Calculated properties

Calculations on ZnSiO3 [C2/m] with DFT-PBEsol yield an atomic volume of 9.3 Å³ per atom. Experimentally, ZnSiO3 (C2/c) has a volume of 11.05 Å³/atom (diffraction).

Calculations on a two-dimensional (2D) nanosheet of ReSSe with DFT-PBEsol yield an average DOS within approximately ±0.2 eV of the Fermi level of 0.550 states/eV per atom and an average two-dimensional elastic modulus E2D of 125.6 N/m.

With DFT-r2SCAN, we obtain for ordered GaAs0.875P0.125 [P3m1] (biaxially strained by -2.4% in the (0001) plane) (remark: without LO-TO splitting) a highest Γ-point phonon frequency of 375 1/cm.

With DFT-r2SCAN, we obtain for V5ZrCN5 [P3m1] ((0001) plane strained biaxially by +2%, remaining dimensions unchanged) (remark: doubtful) an E_strained − E_unstrained of 15.85 meV/atom.